According to PBE, ScPO₄ (scandium orthophosphate) (#82) (remark: doubtful) has a reciprocal of the direction-averaged inverse hole effective mass of 2.059 m_e. According to PBEsol, Ti4C3Si (P63/mmc) (remark: without LO-TO splitting) has an ω_max(Γ) of 708 cm^-1. At the PBEsol level, MoAg (#123) shows an elastic stiffness c44 of 101.2 GPa. According to TASK, cubic perovskite PTO has a theoretical energy band gap of 2.4 eV. At the AM05 level, Hf₂Zr (#164) (at 1 GPa) shows an electronic density of states near the Fermi level (within about 0.2 eV) of 0.863 states/eV per atom. According to PET-OMat-S (machine-learned potential), TaMo₃N₄ (#166) has a V/N of 10 A^3/atom. According to PBEsol, PbSc₂ZrO₆ (#155) has an electron band mass of 0.76 m_e. According to rev-vdW-DF2, Mo3ReS8 (Pmm2) (+0.8% biaxial strain in the (010) plane) has an electronic density of states near the Fermi level (within about 0.4 eV) of 0.279 states/eV per atom, an E(ε) − E(0) of 1.447 meV atom⁻¹ and a mean biaxial stress (tension positive) of 1.733 GPa. According to LDA, YInAl₂N₄ (#12) has an E_f of -1.4 eV/atom. At the LDA level, MnFePtNi (Cmmm) shows a V/N of 12 A^3/atom. According to PBE+D3(BJ), In3GaAs4 (Pmmm) (at 3 GPa) has an electronic density of states near the Fermi level (within about 0.2 eV) of 0.397 states/eV per atom. According to PBEsol, SnSi₂Ge₃ (#44) (uniaxial strain ∥ [010]: -3%, transverse dimensions constant) has an E(ε) − E(0) of 10.08 meV atom⁻¹ and a uniaxial stress (tension positive) of -4.594 GPa. At the SevenNet-0 (machine-learned potential) level, Li4Pd3AuPb4 (C222) shows an E_f of -0.3 eV/atom. According to PBEsol, CoFeCTe (#31) has an E_f of 0.3 eV/atom. According to PBEsol, MnFeNi₆ (#65) (+1.5% (001) biaxial strain) has a V/N of 11 A^3/atom. According to PBE+D3, SrCd2Si2 (P-3m1) has an electronic density of states near the Fermi level (within about 0.2 eV) of 0.653 states/eV per atom. At the PBE level, ZrAgZnC2 (I-4m2) (-2.4% biaxial strain in the (001) plane, other dimensions held) shows a theoretical energy band gap of 0.0 eV. At the HSE06@PBE level, SiC (P3m1) (-2.4% biaxial strain in the (10-10) plane) shows a theoretical lowest direct bandgap of 3.824 eV. When unstrained SiC (3C, F-43m) is measured, the smallest direct gap is 6.0 eV (298 K). According to LDA, InGaO3 (P63/mmc) (+1.6% biaxial strain in the (0001) plane, other dimensions held) has a reciprocal of the direction-averaged inverse hole effective mass of 1.542 m_e, an E(ε) − E(0) of 8.008 meV atom⁻¹ and a mean biaxial stress (tension positive) of 6.884 GPa. At the GW (G0W0@PBEsol) level, GaAl3N4 (P3m1) (-1.5% biaxial strain in the (0001) plane, other dimensions held) shows a theoretical lowest direct bandgap of 5.012 eV. In the lab, GaAl3N4 (alloy, P63mc) shows a band gap of 5.2 eV (film, doped, 295 K, photoluminescence). At the PBE level, WMo3O12 (Pm) (+1.8% shear strain between [100] and [001]) shows a reciprocal of the direction-averaged inverse hole effective mass of 1.783 m_e. According to WC, Mn2P (P-62m) has a theoretical energy band gap of 0.0 eV. Experimentally, it has a band gap of 0 eV (a metal, no gap). According to r2SCAN, β-cobalt aluminide has a V/N of 11 A^3/atom. At the PBE level, BaAlSiH (#156) shows an E_f of -0.4 eV/atom.